When AlMoGeN in P-6m2 (at 1.5 GPa) is calculated with LAK, the electronic density of states near the Fermi level (within about 0.2 eV) is 0.450 states/eV per atom. When zinc blende gallium antimonide (-2.4% uniaxial strain along [001], other dimensions held) is calculated with DFT-LDA (remark: without LO-TO splitting), the highest Γ-point phonon frequency is 235 cm^-1. Experiment gives GaSb (F-43m) a highest zone-centre phonon of 226 cm⁻¹ (by Raman scattering, on a bulk sample). When Ta2O5 in Pmm2 is calculated with DFT (PBEsol), the d_max from O to its first coordination shell is 2.132 Å. We ran r2SCAN+D3(BJ) on titanium orthosilicate in Cmmm and found that its hole eff. mass (directional harmonic avg.) is 1.735 mₑ, its shear modulus (VRH average) is 162.3 GPa and its Hill-averaged Young's modulus is 406.9 GPa. We ran DFT (PBE) on MnP-type palladium monogermanide in Pnma (+0.5% uniaxial strain along [100]) and found that its d_max from Ge to its first coordination shell is 2.986 Å and its strain averaged over the two transverse directions is -0.224 %. We ran PET-OMAD-S+D3(BJ) (machine-learned potential) on LiAsI4 in C2/m and found that its enthalpy of formation is -0.9 eV/atom. We ran HSE06@PBE on niobium(V) oxide in Pmmn (+1% uniaxial strain along [001]) and found that its calculated E_g (direct) is 4.967 eV. In experiments on unstrained Nb2O5 (orthorhombic, Pbam), the band gap is 3.5 eV. When NiZnSn2 in P-3m1 (-1.5% biaxial strain in the (11-20) plane) is calculated with PET-OMat-S (machine-learned potential), the volume is 19 Å³/atom. We ran DFT (PBE) on NaNbO3 in Amm2 (-1% uniaxial strain along [010]) and found that its volume is 13 Å³/atom. In the lab, unstrained NaNbO3 (Pbcm) shows a volume of 11.88 Å³/atom (diffraction). When mercury in P6/mmm (-1.6% uniaxial strain along [0001]) is calculated with DFT-LDA, the calculated bandgap energy is 0.0 eV. Measurements on unstrained Hg (solid, R-3m) find a band gap of 0 eV (a metal, no gap). When paraelectric lithium niobate in R-3c (-1.5% biaxial strain in the (11-20) plane) is calculated with DFT (PBEsol), the (11-20) out-of-plane strain is 0.930 %. When hexaiododisilane in C2/m (on the lattice of SiBr3) is calculated with SevenNet-l3i5+D3(BJ) (machine-learned potential) (remark: without LO-TO splitting), the highest Γ-point phonon frequency is 555 cm^-1. When CoSi in P63/mmc (started as wurtzite) is calculated with PW91, the electronic density of states near the Fermi level (within about 0.2 eV) is 0.819 states/eV per atom. We ran PBE+D3(BJ) on In3GaSe3S in P3m1 (+0.8% biaxial strain in the (0001) plane) and found that its lattice parameter a is 3.958 Å, its cell length c is 16.21 Å, its theoretical density is 5.159 g/cm³, its mean distance to the closest neighbouring atom is 2.594 Å, its distance from sulfur to the closest atom in its first coordination shell is 2.552 Å and its d_max from S to its first coordination shell is 2.552 Å. We ran r2SCAN+D3(BJ) on TaNbSeSTe2 in P3m1 (at 8 GPa) and found that its lattice parameter a is 3.425 Å, its cell length c is 24.95 Å, its theoretical density is 8.387 g/cm³, its mean distance to the closest neighbouring atom is 2.582 Å, its distance from sulfur to the closest atom in its first coordination shell is 2.437 Å and its d_max from S to its first coordination shell is 2.440 Å. We ran DFT (PBE) on Co10NiAg in P3m1 and found that its volume is 12 Å³/atom.